First-principles data

At the r2SCAN level, cubic ScSeCl [F-43m] shows a strong optical absorption onset E_onset at 10 μm⁻¹ of 2.537 eV, a R(589 nm) of 28.54 %, a refractive index at a wavelength of 589 nm of 3.293, a k at 589 nm of 0.056, a refractive index at a wavelength of 193 nm of 1.945 and a k at 193 nm of 0.982.
At the LDA level, InNi2Sn [P4/mmm] shows a V/N of 15 Å³/atom.
According to optPBE-vdW, monoclinic Ba2CaSnSe3S [Pm] has a formation energy per atom of -1.7 eV atom⁻¹.
According to r2SCAN, tetragonal Zn3Sc2Os [P4/mmm] (at the lattice parameters of Mg3Sc2Os) has a near-Fermi-level density of states (DOS, window half-width ≈ 0.2 eV) of 0.375 states/eV per atom.
At the PBEsol+SOC level, rock-salt GaTe (+2.25% biaxial strain parallel to (001)) shows a near-Fermi-level density of states (DOS, window half-width ≈ 0.2 eV) of 0.426 states/eV per atom and an average band velocity magnitude at EF of 10.56 10⁵ m/s.
At the LDA level, orthorhombic KTlCu2Br4 [I222] shows a V/N of 27 Å³/atom.
At the PET-OMat-S (machine-learned potential) level, tetragonal PtRuNi2Si2 [P4mm] shows a formation energy per atom of -0.5 eV atom⁻¹.
According to evGW@r2SCAN, Mg6ZrO8 [Fm-3m] has a calculated min. direct gap of 7.837 eV.
At the LDA level, rhombohedral Sr2PdZn [R3m] shows a formation energy per atom of -0.4 eV atom⁻¹.
According to PBEsol, rhombohedral In3GaAlN5 [R3m] (-3% biaxial strain parallel to (10-10)) has a calculated bandgap of 0.2 eV.
According to PBEsol, tetragonal SrHg2In2 [I4/mmm] (remark: without LO-TO splitting) has an ω_max(Γ) of 129 cm⁻¹.
At the PET-OMat-S+D3(BJ) (machine-learned potential) level, Cs2PbCl5Br [I4mm] shows a c44 of 7.30 GPa, a Poisson's ratio νH in the Hill approximation of 0.287, a longitudinal wave speed cL in a polycrystal of 2.144 km/s, a polycrystalline transverse sound velocity of 1.171 km/s and a θD^el of 121.0 K.
According to HSEsol, hexagonal ScIrSi [P-62m] has a calculated bandgap of 0.0 eV.
According to RS-DDH, trirutile-type MgTa2O6 ((001) biaxial strain, ε∥ = +3%, ε⊥ = 0) has a calculated bandgap of 4.7 eV. In the lab, MgTa2O6 (P42/mnm) shows an optical gap of 4.28 eV (at an unstated temperature, from the absorption edge in transmission, on a single crystal).
According to PBEsol+SOC, rhombohedral CoPt [R-3m] (at the lattice parameters of RhPt) has a total magnetic moment per atom of 1.0 μB/atom. Measurements on unstrained CoPt (P4/mmm) find a saturation moment per atom of 1.2 μB (magnetization).
According to PET-MAD-S 1.6 (machine-learned potential), tetragonal CuO [P4_2/mmc] (+1.5% biaxial strain parallel to (100)) has a V/N of 11 Å³/atom. Experimentally, unstrained CuO (C2/c) has a volume of 10.11 Å³/atom (diffraction).
At the r2SCAN level, orthorhombic PbCd4Se5 [Imm2] shows a V/N of 31 Å³/atom.
According to r2SCAN, alpha-BeSO4 has a V/N of 12 Å³/atom. In the lab, it shows a volume of 11.59 Å³/atom (diffraction).
At the PET-OMat-S (machine-learned potential) level, orthorhombic Sc6Ir3CuAg2 [Immm] shows a V/N of 18 Å³/atom.
According to PBEsol, monoclinic Cd2BeZnS3Se [Pm] (remark: doubtful) has an ε(0) of 10.
At the HSE06 level, hexagonal Cr2InB [P6_3/mmc] (at the lattice parameters of Cr2AlB) shows a near-Fermi-level density of states (DOS, window half-width ≈ 0.2 eV) of 0.310 states/eV per atom, a spin polarization near EF of -14.73 % and a largest local spin magnetic moment μ_spin of 0.646 μ_B.
At the PBEsol level, Sr9Te2Se [C2/m] (on the lattice of Ba9Te2Se) shows a lowest zone-centre optic mode frequency (negative when imaginary) of 25.26 cm⁻¹.
According to rVV10, rhombohedral HfZrSnS6 [R3] (pressure: 1 GPa) (remark: without LO-TO splitting) has an ω_max(Γ) of 321 cm⁻¹.
At the r2SCAN+D3(BJ) level, orthorhombic CN2OS2 [P2_12_12_1] (pressure: 4 GPa) shows a b lattice parameter of 9.152 Å, a c of 10.06 Å, a ρ of 2.319 g cm⁻³, an average nearest-neighbor distance of 1.405 Å, a minimum first-shell distance around O of 1.466 Å and a distance from O to its farthest first-shell neighbor of 1.466 Å.